Computed values

crystal & space group & theory & remark & result & experimental value \\
\hline
C3 La4 & I$\bar{4}$3d, No. 220 & HSE06 & - & calculated least direct gap 0.87 eV & - \\
As2 Ba2 Zn1 & Ibam, No. 72 & r²SCANh & - & calculated least direct gap 1.50 eV; density 5.29 g/cm³; energy above competing phases -67 meV/atom & - \\
Al1 Br7 Se1 & R3m, No. 160 & HSE06 & - & calculated least direct gap 2.46 eV & - \\
K1 Pr1 Te4 & P4/nbm, No. 125 & HSE06 & 4f levels left out & calculated least direct gap 1.59 eV & - \\
cesium tetrafluoroaluminate & I4$_{1}$/a, No. 88 & HSE06 & - & calculated least direct gap 9.33 eV & - \\
LiSrAs & Pnma & HSE06 & - & calculated least direct gap 1.69 eV & - \\
Ba1 Mg1 O8 S2 & P$\bar{3}$, No. 147 & HSE06 & - & calculated least direct gap 8.31 eV & - \\
B2 Li3 O6 Sc1 & P2$_{1}$/c, No. 14 & HSE06 & - & calculated least direct gap 6.77 eV & - \\
Co1 F5 Li1 Ni1 & C2/c, No. 15 & r²SCAN+U & - & calculated least direct gap 4.11 eV & - \\
AgCdSi3As5 & P1 & HSE06 & - & calculated least direct gap 1.14 eV & - \\
CuTe2Br & P21/c & HSE06 & - & calculated least direct gap 1.60 eV & optical gap 1.2 eV (single crystal, 298 K, spectral reflectance) \\
Cl6 Rb3 Sc1 & Fm$\bar{3}$m, No. 225 & HSE06 & - & calculated least direct gap 5.75 eV & - \\
tellurantimony (antimony telluride) & - & HSE06 & - & calculated least direct gap 0.43 eV & - \\
Ba1 F5 Ga1 & P2$_{1}$2$_{1}$2$_{1}$, No. 19 & r²SCAN & - & calculated least direct gap 7.11 eV & - \\
Cd1 H4 O4 Zn1 & Pm, No. 6 & HSE06 & - & calculated least direct gap 3.85 eV & - \\
B1 barium telluride & - & HSE06 & - & calculated least direct gap 2.76 eV & - \\
CaMgCdAs2 & P3m1 & r²SCAN & - & calculated least direct gap 1.20 eV & - \\
Cl6 Fr2 K1 Y1 & P$\bar{3}$m1, No. 164 & r²SCAN0 & - & calculated least direct gap 7.21 eV; density 3.35 g/cm³; energy above competing phases 39 meV/atom & - \\
LuOI & P4/nmm & r²SCANh & - & calculated least direct gap 4.75 eV; calculated band gap with spin-orbit coupling 4.14 eV; density 7.45 g/cm³; energy above competing phases 6 meV/atom & - \\
Bi1 Fe2 La1 O6 & R3, No. 146 & r²SCAN+rVV10 & - & calculated least direct gap 1.72 eV & Bi1 Fe2 La1 O6 (orthorhombic perovskite, Pnma): band gap 2.17 eV (ceramic, UV-Vis-NIR diffuse reflectance) \\
Cl1 Ge1 & P$\bar{3}$m1, No. 164 & HSE06 & - & calculated least direct gap 1.16 eV & - \\
CsSnI3 & P63 & HSE06 & - & calculated least direct gap 3.56 eV; density 3.59 g/cm³; energy above competing phases 69 meV/atom & - \\
Al1 Mn2 O6 Rb1 & Cm, No. 8 & HSE06 & - & calculated least direct gap 4.23 eV & - \\
Be1 I4 Sr1 & P4/nbm, No. 125 & HSE06 & - & calculated least direct gap 4.26 eV & - \\